{"formula": "potassium tetrafluorogallate", "sg": "P4/mmm, tetragonal", "xc": "r2SCAN meta-GGA", "volume [A^3/atom]": 15, "lab value": "KGaF4 (Pnma): volume 14.56 Å³/atom (diffraction)"}
{"formula": "Nb3Sn8", "sg": "C2/c, monoclinic", "case": "without spin polarization", "xc": "r2SCAN+rVV10", "volume [A^3/atom]": 23}
{"formula": "Ag2ZnSiO4", "sg": "I-4, tetragonal", "xc": "r2SCAN+rVV10", "volume [A^3/atom]": 13, "lab value": "Ag2ZnSiO4 (Pc): volume 12.98 Å³/atom (diffraction)"}
{"formula": "La3Au2Si2", "sg": "Immm, orthorhombic", "xc": "r2SCAN meta-GGA", "volume [A^3/atom]": 26}